crystal, space group, case, theory, remark, average volume per atom [A^3/atom], measured
ordered CuCNSe₀.₅S₀.₅, P3m1, 1 + 1 superlattice, r²SCAN, -, 18.3, -
Cu₂Gd, Imma, -, HSE06, -, 18.7, -
Cd₅ZnSeSTe₄, P3m1, 2 + 2 superlattice, PET-OMat-S+D3(BJ) (machine-learned potential), -, 30.9, -
Co₂RuFeSc₈, P2₁2₁2, 2 + 2 superlattice, r²SCAN, -, 18.8, -
IrCoW₂, Pmma, 1 + 1 superlattice, PET-OMat-S (machine-learned potential), -, 14.2, -
Ge2SeTe, Pm, -, rev-vdW-DF2, -, 26.9, -
MgCdC3, P2/m, 1 + 1 superlattice, r²SCAN, -, 12.2, -
Ag₄SbBi, F4̄3m, -, GGA-PBEsol, -, 20.4, -
CoLa₂Ba, R3m, -, r²SCAN+rVV10, -, 36.2, -
GaPdNiSrSi, P4/nmm, 1 + 1 superlattice, SevenNet-0 (machine-learned potential), -, 18.3, -
PtNiO₄, P3̄m1, 1 + 1 superlattice, r²SCAN+rVV10, -, 10.6, -
AgCu3Au3In, P-6m2, 3 + 3 superlattice, r²SCAN, -, 15.9, -
ordered V₂In₀.₅Ga₀.₅C, P3̄m1, 2 + 2 superlattice, MACE-MPA-0 (machine-learned potential), -, 12.7, -
ZnAuLa₂SiGe, P3m1, 2 + 2 superlattice, GGA-PBEsol, -, 22.6, -
RuSn2, I4/mcm, -, MACE-MPA-0 (machine-learned potential), -, 19.8, volume 19.37 Å³/atom (diffraction)
ZnSe, -, -, AFQMC, -, 22.7, volume 22.55 Å³/atom (diffraction)
Al₆RuFeLa₂, P4/mmm, 2 + 2 superlattice, GGA-PBEsol, -, 19.7, -
ordered Ba₀.₅Sr₀.₅O, P6̄m2, 3 + 3 superlattice, GGA-PBEsol, -, 18.2, -
Ir₅Pd₅Ta₂, P2/c, 2 + 2 superlattice, HISS, -, 14.7, -
HfCrC₂, I4₁/amd, -, GGA-PBEsol, -, 10.4, -
Cu₄AgCoTa₂, Pmm2, 1 + 1 superlattice, EAM (force field), doubtful: it relaxed to a cell whose proportions differ from the given one's by over 8%, 13.5, -
Fe₂VSi, F4̄3m, -, SevenNet-0 (machine-learned potential), -, 11.5, Fe2VSi (Fm-3m): volume 11.15 Å³/atom (diffraction)
ordered K₀.₅Na₀.₅CuSe, P3̄m1, -, LC-ωPBE, -, 21.9, -
PbLiNaGeCl₆, R3, -, PET-OMat-S (machine-learned potential), -, 28.6, -
AuAgTa₆, P4/mmm, 1 + 1 superlattice, r²SCAN, -, 17.8, -
Ga2PSb, C2/m, -, GGA-PBEsol, -, 19.7, -
PdRhLaSbAs, P4/nmm, -, r²SCAN, -, 20.7, -
Pt2Mg3Ag3, R-3m, 2 + 2 superlattice, GGA-PBEsol, -, 16.5, -
Cd₂K₂TlRbO₄, P4mm, 1 + 1 superlattice, GGA-PBEsol, -, 21.9, -
MoCo3Pt4, I4/mmm, -, r²SCAN, -, 13.9, -
FeMn₃Nb₄, Pmmm, -, PET-OMat-S (machine-learned potential), -, 14.5, -
ScZrLaSi, C2/m, 2 + 2 superlattice, GGA-PBEsol, -, 23.8, -